1. lithium beryllium antimonide LiBeSb (space group P63/mmc): PBEsol+D3 me* 0.31 m0
2. Li-Ag-Sn compound LiAgSn2 (space group P-3m1): PBEsol cell volume per atom 23 Å³ per atom
3. La-Zn compound LaZn2 (space group P6/mmm): r2SCAN ΔEf -0.4 eV per atom [lab value: LaZn2 (Imma): formation enthalpy = -101 kJ/mol (give or take 0.061, at 298 K, by solution calorimetry in tin)]
4. Lu2VCrO6 (space group P4/mmm): TPSS net magnetic moment μ 0.5 μB/atom
5. ZrGeO4 (space group P-4m2): PBEsol (remark: doubtful) orientationally averaged effective hole mass (harmonic average) 1.526 m0
6. tungsten molybdenum oxide W3MoO12 (space group I4mm), -1.6% uniaxial deformation along [110]: r2SCAN elastic strain energy 2.654 meV/atom, uniaxial stress (tension positive) -3.636 GPa
7. scandium indium aluminum oxide Sc2InAlO6 (space group P-6m2): PBEsol me* 0.56 m0
8. Ge5S4Se6 (space group P-3m1), ε_biax = +2.4% in the (0001) plane: rev-vdW-DF2 D(E) averaged from about 0.4 eV below to about 0.4 eV above EF 0.280 states/eV per atom, elastic strain energy 10.47 meV/atom, mean in-plane stress (negative in compression) 3.005 GPa
9. tantalum platinum sulfide TaPtS4 (space group P2/m): PBE+D3(BJ) cell volume per atom 19 Å³ per atom
10. TiGeO4 (space group P21/c): HSEsol calculated smallest direct gap 3.026 eV
11. HfZr3S8 (space group P-4m2), at 6 GPa: LAK calculated smallest direct gap 1.331 eV
12. LaBrCl2 (space group Pm): PBE calculated smallest direct gap 4.067 eV